La2Si2P5H (P21), (101) surface by r2SCAN -> surface energy 0.7 J/m2
GeAs (Pbam) by HSE06 -> calculated band gap 1.6 eV [measured: GeAs (monoclinic layered, C2/m): band gap = 0.8 eV (single crystal, 77 K, scanning tunnelling spectroscopy)]
Be2In2Si2O7 (Pc) by r2SCAN -> volume 15 Å³/atom
triclinic BaSi<sub>7</sub>P<sub>10</sub> (P1, No. 1) by r2SCAN -> electrons' distance to the next band at their edge 0.33 eV, holes' least distance to the next band, among the states near their edge 0.34 eV, hole mass in the lightest direction 0.75 mₑ, hole mass in the heaviest direction 5.55 mₑ, distance from the holes' edge to the other spin's 0.00 eV, holes' distance to the next band at their edge 0.61 eV
trigonal IrS<sub>2</sub> (P-3m1, No. 164) by r2SCAN -> root-mean-square Fermi velocity 5.11 10⁵ m/s, plasma frequency along a 4.57 eV, plasma frequency along b 4.57 eV, plasma frequency along c 3.35 eV, mean plasma frequency within the layers in r2SCAN 4.57 eV
rhombohedral VNiO<sub>3</sub> (R3c, No. 161) by r2SCAN -> formation energy -2.0 eV/atom
monoclinic CoFe<sub>2</sub>As<sub>2</sub>P<sub>4</sub> (P2<sub>1</sub>/c, No. 14), gap: HSE06, wavelength: 248, thickness: 500 by r2SCAN with independent particles and HSE06's gap, at long wavelengths -> long-wave refractive index by independent particles 4.23, long-wave birefringence by independent particles 0.190
ZnBe2Te3 (P3m1) by HSE06 -> calculated band gap 2.5 eV
orthorhombic Al<sub>4</sub>MgSiP<sub>6</sub> (C222, No. 21) by r2SCAN -> formation energy -0.6 eV/atom
hexagonal GaInHf<sub>4</sub>C<sub>2</sub> (P-6m2, No. 187) by r2SCAN -> bulk modulus 144 GPa
hexagonal CdAg<sub>4</sub>Ba (P-6m2, No. 187), spin-orbit: if heavy by r2SCAN -> resistivity at 300 K of a square wire 8 nm wide in r2SCAN, with any correction for spin-orbit coupling 13.6 μΩ cm
Th3P4-type La<sub>3</sub>S<sub>4</sub> by PBEsol -> London penetration depth without defects 131 nm, coherence length without defects 8 nm, spread of the superconducting gap over the Fermi surface 13 %, product of λ and the phonons' mean square energy 360 meV²
HfTi4N5 (I4/m), spin-orbit: if heavy by Eliashberg theory (on r2SCAN's linear response, with PBEsol's spin-orbit correction) -> superconducting temperature by isotropic Eliashberg theory 13.5 K, superconducting temperature by anisotropic Eliashberg theory in r2SCAN, with any correction for spin-orbit coupling 14.0 K, electron-phonon coupling λ 0.83, logarithmic mean energy of the phonons that couple in r2SCAN, with any correction for spin-orbit coupling 29.8 meV, Sommerfeld coefficient γ in r2SCAN, with any correction for spin-orbit coupling 18.51 mJ/(mol K²), London penetration depth without defects in r2SCAN, with any correction for spin-orbit coupling 38 nm
VO2F (Cc) by r2SCAN -> volume 12 Å³/atom
double perovskite MnNiTl<sub>2</sub>O<sub>6</sub> by r2SCANh -> formation energy -1.2 eV/atom
LiZnAlS3 (Cc) by r2SCAN -> density 2.73 g/cm³, energy above competing phases 18 meV/atom, cohesive energy 3.88 eV/atom